Computed values

formula, space group, system, theory, remark, result, experimental value
Lu2B3, R-3m, -, r²SCAN, -, bulk modulus K 137 GPa, -
BN, Fmm2, -, r²SCAN, -, enthalpy of formation -1.38 eV per atom, "BN (hexagonal (graphite-like), P63/mmc): formation enthalpy -254 kJ/mol"
RbCoO2, Cmce, -, r²SCAN, -, computed lowest direct bandgap 0.52 eV, -
K-Ca-Pb-Bi compound K₂Ca₈Pb₃Bi₂, #139, -, PBE, -, ρ 4.09 g/cm^3; decomposition energy ΔEd (compound minus competing phases) 25 meV per atom; E_coh per atom 2.66 eV per atom, -
rhombohedral lead zirconium oxide, #161, compare: mixture, LDA, -, V0 (LDA) 13.83 Å³ per atom; LDA-calculated formation enthalpy ΔHf at 0 K -2.770 eV per atom, "PbZrO3 (Pbam): volume 14.27 Å³/atom (100 K, diffraction)"
samarium gallium antimonide (SmGaSb₂), #20, compare: mixture, LDA, 4f levels left out, V0 (LDA) 24.57 Å³ per atom; LDA-calculated formation enthalpy ΔHf at 0 K -0.685 eV per atom, "volume 25.77 Å³/atom (295 K, diffraction)"
CdF2·2H2O, C2/m, -, HSE06, -, computed bandgap energy 5.91 eV, -
NbOsB, Pnma, -, PBE, -, net magnetization 0.00 μ_B/atom, -
LiAg2SbS3, Cc, -, r2SCAN+rVV10, -, enthalpy of formation -0.44 eV per atom, -
manganese palladium arsenide (MnPdAs), #129, transition: Curie, "r2SCAN linear response, mean field", -, mean-field Curie temperature from linear-response theory 727 K, -
VF₂ (vanadium difluoride), #60, -, a study of an altermagnet's splitting in HSE06 (with r2SCAN+U+rVV10's k-mesh correction), from a coarse k-mesh, mean AM spin splitting at the HSE06 level 0.006 eV, -
AlTaO4, P21/c, -, r²SCAN, -, net magnetization 0.00 μ_B/atom, -